First-principles data

C54 TiSi2 (Fddd) / DFT (r2SCAN) / lowest principal value of ρe-ph at 300 K from the r2SCAN functional 10.35 μΩ cm / maximum-to-minimum directional resistivity ratio from the r²SCAN functional 1.13 / Ziman resistivity ρe-ph at T = 77 K (r²SCAN) 0.73 μΩ cm / temperature coefficient of the phonon-limited resistivity at 300 K in r2SCAN 0.42 % per K / electron transport lifetime τtr at 300 K (Drude model, r2SCAN) 15.5 fs / plasma energy ħω_p (r2SCAN) 5.32 eV [measured: plasma energy 4.2 eV (Drude fit to optical constants)]
cubic AcPd3 (Pm-3m) / DFT (r2SCAN) / lowest principal value of ρe-ph at 300 K from the r2SCAN functional 6.92 μΩ cm / maximum-to-minimum directional resistivity ratio from the r²SCAN functional 1 / Ziman resistivity ρe-ph at T = 77 K (r²SCAN) 1.45 μΩ cm / temperature coefficient of the phonon-limited resistivity at 300 K in r2SCAN 0.343 % per K / Drude scattering time τ at 300 K 31.6 fs / plasma energy ħω_p (r2SCAN) 4.73 eV
tetragonal LiPd4InSi (P4/mmm) / DFT (r2SCAN) / lowest principal value of ρe-ph at 300 K from the r2SCAN functional 5.06 μΩ cm / maximum-to-minimum directional resistivity ratio from the r²SCAN functional 1.92 / Ziman resistivity ρe-ph at T = 77 K (r²SCAN) 1.23 μΩ cm / temperature coefficient of the phonon-limited resistivity at 300 K in r2SCAN 0.37 % per K / electron transport lifetime τtr at 300 K (Drude model, r2SCAN) 21.4 fs / plasma energy ħω_p (r2SCAN) 5.54 eV
tetragonal LaReSi (P4/nmm) / DFT (r2SCAN) / lowest principal value of ρe-ph at 300 K from the r2SCAN functional 57.59 μΩ cm / maximum-to-minimum directional resistivity ratio from the r²SCAN functional 1.97 / Ziman resistivity ρe-ph at T = 77 K (r²SCAN) 13.68 μΩ cm / temperature coefficient of the phonon-limited resistivity at 300 K in r2SCAN 0.35 % per K / electron transport lifetime τtr at 300 K (Drude model, r2SCAN) 6.2 fs / plasma energy ħω_p (r2SCAN) 3.39 eV